First-principles data

ordered MgS0.5Te0.5 in R3m, no. 160 / DFT-HSE06 (remark: doubtful: it includes the strain energy of another functional's geometry) / energy relative to the P3m1 phase 7.48 meV atom⁻¹
Zr3ScIn2Al2 in I4mm, no. 107 / TPSS / N(E) within ~0.4 eV of E_F 0.751 states/eV per atom
NbCu2Al in P6_3/mmc, no. 194 / HISS / calculated band gap E_g 0.0 eV
CuAu5Ga2 in I4/mmm, no. 139 / HSE03 / volume 17 Å³/atom
zinc-blende boron phosphide in F-43m, no. 216 / DFT-PBEsol / bulk elastic modulus 169 GPa [measured: bulk modulus 169 GPa]
Ir in R-3m / TM / volume 14 Å³/atom [measured: Ir (Fm-3m): volume 14.15 Å³/atom (diffraction)]
B3N2P in Imm2, no. 44, +2.4% equibiaxial strain in (100) / AM05 / E_strained − E_unstrained 19.11 meV atom⁻¹ / average of the two in-plane principal stresses (tension taken as positive) 16.32 GPa
TaMoSe2Te2 in P3m1, -0.8% biaxial strain in the (0001) plane / BEEF-vdW / volume 25 Å³/atom
BaAg2Si2 in I4/mmm, no. 139, +1% equibiaxial strain in (110) / optB88-vdW / N(E) within ~0.2 eV of E_F 0.372 states/eV per atom / E_strained − E_unstrained 1.583 meV atom⁻¹ / average of the two in-plane principal stresses (tension taken as positive) 1.166 GPa
Rb2AuBi in Cmcm, no. 63 / DFT-r2SCAN (remark: doubtful) / directionally averaged hole effective mass (harmonic mean) 1.377 m₀
PbHg2ZnTe2S2 in Pmm2 / PBE0 (remark: doubtful: the cell and its end members may not have kept one structure) / PbHg2ZnTe4–PbHg2ZnS4 mixing energy (Pmm2 endmembers as reference) 66.63 meV atom⁻¹
Ca3Mg in Pm-3m, no. 221 / DFT-r2SCAN / lattice constant a 5.283 Å / mass density 1.627 g/cm3 / mean NN distance 3.736 Å
YV2Al4 in I4/mmm, no. 139, cell parameters taken from YNb2Al4 / DFT-r2SCAN / mean NN distance 2.748 Å / avg. NN distance at the V site (10 neighbors) 2.820 Å
NbPt2Se4Te2 in C2/m, on the lattice of VPt2Se4Te2 / r2SCAN+rVV10 / N(E) within ~0.2 eV of E_F 0.773 states/eV per atom
K4HClBr2 in P2/m, no. 10, +1.5% equibiaxial strain in (001) / DFT-PBEsol / volume 32 Å³/atom
CaSnSi2O7 in C2, no. 5 / DFT-r2SCAN (remark: without LO-TO splitting) / top zone-centre optical mode 1025 cm-1